Simulation summary

hexagonal BaZnCO3F2 (P6_3/m), (10-10)-plane biaxial strain: -1.5% by GGA-PBEsol -> electron effective mass 0.54 electron masses
orthorhombic MnFe2Ni9 (Cmmm), at 3 GPa by DFT-LDA -> calculated band gap 0.00 eV
orthorhombic Ta2VSi6 (C222) by GGA-PBE -> volume 14.2 Å³ per atom
orthorhombic PbZrO3 (lead zirconate) (Amm2) by HSE -> calculated smallest direct gap 3.984 eV
tetragonal Ti2Pt2SiGe (P-4m2) by GW (G0W0@PBEsol) -> calculated smallest direct gap 1.295 eV
hexagonal Mg2Ni (P6222), -0.75% biaxial strain in the (10-10) plane by GGA-PBEsol -> volume 16.5 Å³ per atom; vs measured: unstrained Mg2Ni (P6222): volume 17.25 Å³/atom (diffraction)
Ti3Co3Ge2Si (P-6), -2% biaxial strain in the (0001) plane by GGA-PBEsol -> volume 12.8 Å³ per atom
monoclinic HfTaNb2N4 (C2/m), uniaxial [100] strain of -1% by GGA-PBE -> density of states within about 0.2 eV of the Fermi level 0.320 states/eV per atom, energy relative to the unstrained cell 1.082 meV/atom, uniaxial stress, positive in tension -2.846 GPa
monoclinic CsNaGe2Br6 (Pm) by GGA-PBEsol -> formation energy -1.14 eV per atom
cubic InAs (indium arsenide) (Fm-3m), at the lattice parameters of InSb by GGA-PBEsol -> mean distance to the nearest neighbour 3.018 Å, mean distance from the As site to its 6 nearest neighbours 3.018 Å
rhombohedral SnZnSeTe (R3m) by GGA-PBEsol -> volume 24.3 Å³ per atom
scheelite-type silver pertechnetate, uniaxial [001] strain of +3% by r2SCAN+SOC -> volume 13.6 Å³ per atom; vs measured: unstrained AgTcO4 (I41/a): volume 13.84 Å³/atom (100 K, diffraction)
rhombohedral HfTaC2 (R-3m) by GGA-PBE -> density 13.44 g/cm³, mean distance to the nearest neighbour 2.268 Å, lattice constant a 3.224 Å, lattice constant c 31.59 Å, mean distance from the Hf site to its 6 nearest neighbours 2.308 Å; vs measured: Ta0.5Hf0.5C (alloy, rock salt, Fm-3m): density 13.6 g/cm³ (X-ray diffraction)
wurtzite gallium nitride, +1.5% [1-100]/[0001] shear strain by GGA-PBE -> energy relative to the unstrained cell 0.749 meV/atom, shear stress 1.344 GPa
monoclinic VPtTe4 (P2/m) by GGA-PBEsol -> volume 24.9 Å³ per atom
monoclinic Ge4SSe3 (Pm) by GGA-PBE (remark: doubtful: it includes the strain energy of another functional's geometry) -> formation energy -0.23 eV per atom
rhombohedral In4PAs3 (R3m), (0001)-plane biaxial strain: +4.5% by GGA-PBEsol -> strain normal to the (0001) plane -2.568 %
Cs (Im-3m), -0.8% uniaxial strain along [001] by vdW-DF2 -> calculated band gap 0.00 eV; vs measured: unstrained Cs (bcc, Im-3m): band gap 0 eV (a metal, no gap)
monoclinic Ge3C (C2/m), (010)-plane biaxial strain: -1% by SevenNet-0 (machine-learned potential) -> volume 17.2 Å³ per atom
Ta3S5Te, 2D sheet, isotropic in-plane strain of +1% by DFT-LDA (remark: doubtful) -> density of states within about 0.2 eV of the Fermi level 0.339 states/eV per atom
trigonal GaBP2 (P3m1), uniaxial [0001] strain of +1% by GGA-PBE -> lowest optical phonon at the zone centre (negative if imaginary) 123.0 cm⁻¹
monoclinic WTi2SnS8 (C2/m) by GGA-PBE -> formation energy -0.85 eV per atom
fcc cobalt, magnetic ordering: ferromagnetic by DFT-LDA -> volume 10.1 Å³ per atom; vs measured: Co (Fm-3m): volume 11.17 Å³/atom (diffraction)
hexagonal Sc5AlN6 (P-6m2) by PET-OMAD-S (machine-learned potential) -> shear modulus (Hill average) 77.45 GPa, Young's modulus (Hill average) 201.5 GPa, Poisson's ratio (Hill average) 0.301